First-principles data

Sc2SbS (11-20) [#160], 9.3 Å film by PET-OMAD-S (machine-learned potential) -> surface energy 1.13 J/m2
Ta5WAs6 [#38] by DFT-r2SCAN -> volume per atom 16.8 Å³/atom
Y2C3N6 [C2/m, #12], Mn atom occupying an Y lattice site, 12.5% Mn substitution by DFT-HSE06 -> theoretical largest Eg near the Fermi energy 1.994 eV, theoretical electronic gap between occupied and empty levels 1.334 eV, net spin magnetisation per cell 4 μ_B, highest spin magnetic moment among all atomic sites 3.792 μ_B
cobalt phosphosulphide (110) [#31], 13.3 Å film by r²SCAN+rVV10 -> E_vac − E_CBM 4.96 eV
vanadium trichloride [#12] by HSE06+D3(BJ) (remark: doubtful) -> theoretical Eg 2.54 eV [measured: VCl3 (R-3): band gap 2.08 eV (film, 1 layer, 4.3 K, scanning tunnelling spectroscopy)]
Ag5F4Br (100) [#87], 7.8 Å film by DFT-PBEsol (remark: doubtful: the cells may differ in a second way, such as a distortion that only some of them made, so their differences needn't come from the stated change) -> E_vac − E_CBM 5.05 eV
MgY2Ag [Fm-3m], Au substituting for Ag, 1 in 8 by rVV10 -> ΔE_sub -1.06 eV
Hf3Rh2PdGaAl2 [#38] by DFT-HSE06 -> theoretical Eg 0.00 eV